CsLiWO4 [Cc]; r2SCAN meta-GGA; crystallographic density D_x: 4.47 g/cm3; formation energy with respect to competing phases: -25 meV atom⁻¹; cohesive energy (E_coh): 5.51 eV atom⁻¹
orthorhombic ThRu₂B₂ [Fddd]; r2SCAN meta-GGA; formation energy per atom: -0.6 eV atom⁻¹
monoclinic K₄Zr₆SbTe₁₁ [Pm]; r2SCAN meta-GGA; net magnetization: 0.0 μB/atom
trigonal Cs₂TeO₃ [P321]; r2SCAN meta-GGA; calculated band gap: 3.9 eV
calcite-type ScBO₃ [R-3c]; DD-r2SCANH; excess of the smallest direct bandgap over the fundamental bandgap at the DD-r2SCANH level: 0.00 eV
C15 HfW₂(311) slab; r2SCAN meta-GGA; surface energy: 3.3 J m⁻²
PbCu2O2 [C2/c]; r2SCAN+rVV10; volume: 15 Å³ per atom [lab value: volume 15.08 Å³/atom (diffraction)]
Sr2InN [Pm]; r2SCAN+rVV10; formation energy per atom: -0.6 eV atom⁻¹
monoclinic SbO(PO₄) [C2/c]; HSE06 hybrid DFT; calculated direct gap E_g^dir: 4.94 eV
PbGeS2 [P21/m]; vdW-DF3-opt2; formation energy per atom: -0.4 eV atom⁻¹
tetragonal KIr₂BeB [I4mm]; r2SCAN meta-GGA; volume: 19 Å³ per atom
Ruddlesden-Popper Sr₂CoO₄; r2SCAN+U; crystallographic density D_x: 5.38 g/cm3; DOS at the Fermi level: 0.09 per eV per atom